First-principles data

According to r2SCAN with HSE06 band edges, interstitial zirconium (Zr_i) in N2O3Zr3 (Cmcm) (remark: further charges may be stable) has a (+/0) CTL above the VBM of 3.18 eV and a (+/0) CTL below the CBM of 0.90 eV.

According to HSE06, the Ge2SeTe (100) surface (Pmc2_1) (half a plane of GeTe termination above GeSe, from the bulk band edges) has an ionization potential (IP) of 4.59 eV.

According to DD-RSH-CAM, a missing oxygen atom (v_O) in ordered inverse spinel O4TiZn2 (on the 8d position, fractional coordinates 0.02, 0.26, 0.25) (remark: further charges may be stable) has a (2+/0) CTL above the VBM of 3.87 eV and a (2+/0) CTL below the CBM of 1.75 eV.

At the r2SCAN level, the (100) surface of Nb2RuB2 (P4/mnc) (ending in Nb over Nb and 2 B) shows a WF of 3.98 eV.

According to r2SCAN, the (101) surface of Fe5Si2B (I4/mcm) (ending in Fe over Si) has a site-projected magnetic moment of the outermost Fe atoms of 2.83 μB.

According to HSE06, Mg on Y's site in Rb2YScTe4 (P2/m) (remark: further charges may be stable) has a (0/-) CTL above the VBM of 0.04 eV and a (0/-) CTL below the CBM of 1.72 eV.

At the r2SCAN level, a neutral missing titanium atom (v_Ti) in anatase (O2Ti) (Ti-rich regime) shows a formation energy E_f of 13.39 eV.

According to r2SCAN+U, the AgCoF3 (11-20) surface (R-3c) (2 F termination above F) has a γ_surf of 0.62 J m-2.

According to r2SCAN, a neutral Pd vacancy in Pd8Te (I4/mmm) (site 8h at 0.33 0.33 0, Pd-rich) has an unrelaxed E_form of 0.81 eV and a change in total magnetization of 0.0 μB.

According to r2SCAN, an isolated Sb impurity in anti-ThCr2Si2-type BiGd2O2 (remark: it replaces Bi) has an enthalpy of dissolution per solute atom at saturation of -0.05 eV and a volume change ΔV of -1.3 Å³ per solute atom.

According to r2SCAN+rVV10 with HSE06 band edges, tin replacing indium (Sn_In) in CuAu-type As2GaIn (Δμ at the growth limit of lowest defect ΔHf) has a formation energy in the +1 charge state with the Fermi level at the valence band maximum of -0.46 eV and a formation energy in the 0 charge state with the Fermi level at the valence band maximum of 0.24 eV.

Experimentally, SrSnO3 (Pnma) has an ionisation energy of 8.024 eV (film, 11 nm, in situ UPS). At the r2SCAN level, the (110) surface of cubic SrSnO3 (Pm-3m) (ending in half a plane of O over SrSnO, from the bulk band edges) shows an ionization potential (IP) of 6.54 eV.